Calculated properties

Formula	Symmetry	Case	Functional	Remark	Result	measured
As1 Ga2 Sb1	Pmn2₁, no. 31	-	PET-OMat-S (machine-learned potential)	-	ΔEf -0.2 eV per atom	-
hexagonal ZnTiO₃	-	-	LDA	-	average volume per atom 10 Å³ per atom	-
Ba2CuCrF8	Fmmm	+0.75% biaxial strain in the (100) plane	PBE	-	largest atomic spin magnetic moment 3.451 μ_B; strain-induced change in total energy 0.336 meV/atom; average in-plane normal stress (+ tensile, − compressive) 0.671 GPa	-
cubic Ba₂BiTaO₆	Fm-3m, no. 225	-	MACE-MPA-0+D3(BJ) (machine-learned potential)	-	bulk modulus B 139 GPa	-
Nb1 Se4 W1	P-6m2, no. 187	uniaxially strained by -4.5% along [1-100]	GFN1-xTB (tight binding)	-	density of electronic states g(E) within roughly 0.2 eV on either side of the Fermi level 0.738 states/eV per atom; strain-induced change in total energy 12.81 meV/atom; uniaxial stress (tension positive) -4.953 GPa	-
Ge1 O6 Si2	C222, no. 21	+1% equibiaxial strain in (100)	rigid-ion Morse (force field)	-	average volume per atom 15 Å³ per atom	-
Cd4 Cl1 I1 Sb6	C2, no. 5	-	r2SCAN	-	mean distance between the antimony site and the 2 closest atoms 2.817 Å	-
Al2 P1 Sb1	P3m1, no. 156	-	PBEsol	-	ΔEf -0.3 eV per atom	-
Ti3V2C2N3	R3m	-	PW91	-	density of electronic states g(E) within roughly 0.2 eV on either side of the Fermi level 0.439 states/eV per atom	-
Si4 Ti1 W1 Zr2	Pmm2, no. 25	-	r2SCAN	-	ΔEf -0.4 eV per atom	-
ZrCl4	P2/c	+2.4% biaxial strain in the (010) plane	PET-MAD-S 1.6+D3(BJ) (machine-learned potential)	-	average volume per atom 28 Å³ per atom	unstrained ZrCl4 (P2/c): volume = 27.82 Å³/atom (diffraction)
alpha-CsPbCl₃	-	-	r2SCAN	-	calculated Eg (direct) 2.613 eV	-
Li1 Mg1 Pt6	P4/mmm, no. 123	-	PBEsol	-	average volume per atom 14 Å³ per atom	-
zinc-blende InP	F-43m	+3% biaxial strain in the (001) plane, other dimensions held	GW (G0W0@PBE)	-	calculated Eg (direct) 0.728 eV	unstrained InP (zincblende, F-43m): band gap = 1.41 eV (0 K)
Al4 Cu2 Ir1 Ni3	P3m1, no. 156	-	PBEsol	-	mass density 7.417 g/cm³; mean NN distance 2.391 Å; unit-cell edge length a 3.992 Å; unit-cell parameter c 9.785 Å; mean distance between the iridium site and the 11 closest atoms 2.595 Å	-
B1 Bi1 Sc3	Pm-3m, no. 221	-	PBE	doubtful: differences from other cells or methods may come from unequal k-meshes, smearings or other settings	Hill-averaged shear modulus GH 61.17 GPa; Hill-averaged Young's modulus 145.4 GPa; single-crystal elastic constant C11 177.7 GPa; single-crystal elastic constant C12 27.67 GPa; single-crystal elastic constant C44 53.35 GPa; Poisson's ratio νH in the Hill approximation 0.188	-